First-principles data

| compound | symmetry | case | method | theoretical direct band gap [eV] | observed |
|---|---|---|---|---|---|
| Ge2STe (010) | Cm | 6.0 Å film | PBEsol | 0.688 | - |
| W2Se3S | Cm | sheet, 2 layers | HSE06@PBE | 1.815 | - |
| ScCuS2 (11-20) | P3m1 | 9.3 Å film | HSEsol | 2.158 | bulk ScCuS2 (P3m1): smallest direct gap = 2.3 eV (optical absorption) |
| GaBP2 (11-20) | P3m1 | 7.0 Å film | HSE06@PBE | 1.899 | - |
| Al2GaPAs2 (100) | Imm2 | 7.9 Å film | HSE06@PBE | 2.320 | - |
| rutile MgF2 | - | - | HSE06+D3(BJ) | 9.332 | optical gap = 11.8 eV (single crystal) |
| GaNbS2Se2 | Pm | sheet, 1 layer | HSE03 | 0.476 | - |
| wurtzite CdS (11-20) | - | 6.2 Å film | HSE06@PBE | 2.976 | bulk CdS (wurtzite, P63mc): band gap = 2.45 eV |
| CdBiS2Br (010) | C2/m | 6.0 Å film | LDA | 0.836 | - |
| Sc2AlN3 (100) | Cmc2_1 | 5.3 Å film | PBE | 1.115 | - |
| CsLiBr2 (100) | P4/nmm | 15.7 Å film | HSE06@PBE | 5.374 | - |
| InAl2P3 | P3m1 | (11-20) surface, 8.0 Å film | HSE06@PBE | 2.345 | - |